Ga2AlP3 [P-1], neutral aluminum interstitial (Al_i), 24 atoms per supercell, pure elements as reference by PBE+D3(BJ) (remark: doubtful: it includes the strain energy of another functional's geometry) → E_form 1.73 eV
YPtBi [F-43m], neutral Bi vacancy, 24-atom cell, from the pure elements by DFT-PBE → E_form 3.01 eV
nevskite (BiSe), lead incorporated on the bismuth sublattice (Pb_Bi) (site 1 of 3), 1 of 18 replaced by r2SCAN+rVV10 (remark: doubtful: the moment doesn't fit the electron count, so bands are partly filled on this k-mesh) → calculated occupied-unoccupied gap 0.000 eV
ZrSnS2Se2, neutral sulfur antisite on the selenium site (S_Se) in a sheet, 36 atoms per supercell, pure elements as reference by DFT-r2SCAN (remark: doubtful: it includes the strain energy of another functional's geometry) → E_form -0.21 eV
GaAlO3(11-20) surface [R3c], film thickness 4.9 Å by DFT-PBEsol → calculated band gap 2.07 eV; vs measured: GaAlO3 (alloy, R-3c): band gap = 6.45 eV (film, XPS energy-loss onset)
Ag6ZnSn [Pmm2], neutral missing tin atom (v_Sn), supercell size: 32 atoms by SCAN → density of electronic states g(E) within roughly 0.4 eV on either side of the Fermi level 0.279 states/eV per atom
Al3P2As(11-20) surface [P3m1], film thickness 9.9 Å by DFT-r2SCAN (remark: doubtful: it includes the strain energy of another functional's geometry) → surface energy σ 0.96 J/m^2
BiSbTe3, 2D sheet by HSE03 → EA 4.27 eV
cubic Cs2SnBr6 by DFT-PBEsol → atomic volume 35.1 Å3/atom
RhPt [R-3m] by DFT-PBEsol → density of electronic states g(E) within roughly 0.4 eV on either side of the Fermi level 1.538 states/eV per atom
BiSbSe3 [R3m], sheet, 3 layers by PBE+D3(BJ) (remark: doubtful) → E_vac − E_VBM 5.34 eV
CaMg2Sb2 [P-3m1], (0001) surface, 15.2 Å film by HSE06@PBE → E_vac − E_VBM 4.26 eV
ordered Sn0.5Si0.5O2 [I-4] by DFT (LDA) → atomic volume 15.9 Å3/atom
face-centered cubic Ru(001) surface, film thickness 16.9 Å by DFT (LDA) → density of electronic states g(E) within roughly 0.2 eV on either side of the Fermi level 1.278 states/eV per atom
RuIr [R-3m], (11-20) surface, 5.4 Å film by DFT-PBEsol → workfunction 4.88 eV
CoPd(11-20) surface [R-3m], film thickness 5.3 Å by DFT-PBEsol → surface energy σ 2.07 J/m^2
ZrTaC2 [P4/mmm], (110) surface, 9.2 Å film by PET-MAD-S 1.6 (machine-learned potential) → surface energy σ 1.60 J/m^2
GaAl2N3(100) surface [Cmc21], film thickness 14.1 Å by RPBE → E_vac − E_VBM 5.72 eV
CdGeSe2 [R3m] by rev-vdW-DF2 → a-axis lattice constant 4.083 angstrom, c-axis lattice parameter 23.31 angstrom, crystal density 5.077 g/cm³, average nearest-neighbor distance 2.608 angstrom, mean interlayer spacing ⟨d⟩ 7.769 angstrom
ordered Ta0.5Nb0.5N [Cm], neutral missing niobium atom (v_Nb) (site 1 of 2), supercell size: 24 atoms by DFT-r2SCAN → average outward movement of the atoms coordinating the defect site 0.127 angstrom, maximum atomic displacement in the host lattice 0.155 angstrom
NiAl [C2/m] by DFT-r2SCAN → atomic volume 12.2 Å3/atom; vs measured: NiAl (Pm-3m): volume = 11.96 Å³/atom (diffraction)
TaW6 [Fmmm], (010) surface, 9.0 Å film by DFT-PBEsol → density of electronic states g(E) within roughly 0.2 eV on either side of the Fermi level 0.736 states/eV per atom
In2NP(11-20) surface [P3m1], film thickness 5.7 Å by DFT-PBEsol → E_vac − E_VBM 5.22 eV
LiAgReI6 [R3] by rev-vdW-DF2 → atomic volume 32.5 Å3/atom